Computed values

formula	space group	case	functional	remark	result	experiment
BaMo$_{2}$O$_{11}$Se$_{2}$	Cmc2$_{1}$	ε$_{biax}$ = +2.25% in the (010) plane, all other strains zero	PBEsol	-	energy relative to the unstrained cell 6.063 meV/atom; mean in-plane stress, positive in tension 3.075 GPa	-
potassium hexafluorotantalate	R$\bar{3}$m	-	r2SCAN	-	energy of formation -3.44 eV per atom	-
CuMoPdPt	F$\bar{4}$3m	-	TASK	-	density of states within about 0.2 eV of the Fermi level 0.999 states/eV per atom; mean Fermi velocity 2.529 10⁵ m/s	-
carbon disulphide	Pbcn	-	rMS-RPBEl	doubtful	mean electron mass 1.80 electron masses	-
AlCuTi	Imma	-	HSE12s	-	net moment 0.51 μB per atom	-
Li$_{2}$SSe$_{3}$Ta$_{2}$	P3m1	-	PET-OMat-S (machine-learned potential)	-	bulk modulus 73 GPa	-
TiTa2Mo6	P-31m	-	SevenNet-0 (machine-learned potential)	-	lowest optical phonon at the zone centre (negative if imaginary) 63.86 cm⁻¹	-
Cs$_{2}$I$_{6}$LiY	Fm$\bar{3}$m	-	HSE06	-	energy of formation -1.69 eV per atom	-
Ti3Pd2PtIn3	P-62m	+2.4% uniaxial strain along [0001]	HSE06	doubtful	volume 17.8 Å³ per atom	-
HfZrCo4	P-3m1	-	MACE-MPA-0 (machine-learned potential)	-	elastic constant C44 39.05 GPa; Poisson's ratio (Hill average) 0.376; longitudinal speed of sound in a polycrystal 4.706 km/s; transverse speed of sound in a polycrystal 2.100 km/s; elastic Debye temperature 294.1 K	-
C$_{3}$H$_{4}$I$_{2}$O$_{2}$	P2$_{1}$/c	pressurized to 1 GPa	r2SCAN+D3(BJ)	-	volume 15.0 Å³ per atom	C3H4I2O2 (P21/c) at ambient pressure: volume = 16.35 Å³/atom (130 K, diffraction)
Co$_{2}$Ga$_{4}$NiY	R$\bar{3}$m	uniaxial strain ∥ [0001]: -1.5%	r2SCAN	-	mean transverse strain 0.291 %	-
MnFe3Co2Pt4	Pmm2	on the lattice of MnFe3Co2Ni4	r2SCAN	-	density of states within about 0.2 eV of the Fermi level 0.659 states/eV per atom; spin polarisation near the Fermi level -43.23 %; largest spin moment on one atom 3.128 μB	-
AlFe$_{2}$S$_{2}$	I4/mmm	-	SCAN	-	density of states within about 0.2 eV of the Fermi level 0.302 states/eV per atom	-
Bi$_{2}$O$_{9}$Si$_{3}$	P6$_{3}$/m	pressurized to 2 GPa	r2SCAN	-	lattice constant a 6.783 Å; lattice constant c 9.387 Å; density 5.738 g/cm³; mean distance to the nearest neighbour 1.691 Å; shortest distance from O to its first shell of neighbours 1.609 Å; longest distance from O to its first shell of neighbours 1.647 Å	-
ordered ZnS$_{0.2}$Te$_{0.8}$	Imm2	-	PET-OMat-S+D3(BJ) (machine-learned potential)	-	energy of formation -0.46 eV per atom	-
AgNiSn	F$\bar{4}$3m	-	rSCAN	-	volume 18.2 Å³ per atom	-
CsClF2	P63/mmc	-	PET-MAD-S 1.6 (machine-learned potential)	without LO-TO splitting	top optical phonon 508 cm⁻¹	-
Tl2SnF2Cl4	C2/m	-	r2SCAN+rVV10	-	hole mass (harmonic mean over directions) 0.753 m_e	-
AlNb$_{2}$W$_{12}$	I4/m	sheared by +4.5% between the [110] and [001] axes	r2SCAN+SOC	-	density of states within about 0.4 eV of the Fermi level 0.504 states/eV per atom	-
AgGaTi	P6$_{3}$/mmc	+1.5% isotropic strain within the (0001) plane	PBEsol	doubtful	energy relative to the unstrained cell 5.484 meV/atom	-
Al$_{3}$Pt$_{2}$	P$\bar{3}$m1	-	PBEsol	-	volume 15.8 Å³ per atom	-
Nb3In	Pm-3n	+0.75% uniaxial strain along [110]	PBEsol	-	density of states within about 0.2 eV of the Fermi level 1.504 states/eV per atom; energy relative to the unstrained cell -0.700 meV/atom; uniaxial stress, positive in tension -0.948 GPa	-
VW	Cmmm	-	HSE06	-	volume 14.5 Å³ per atom	-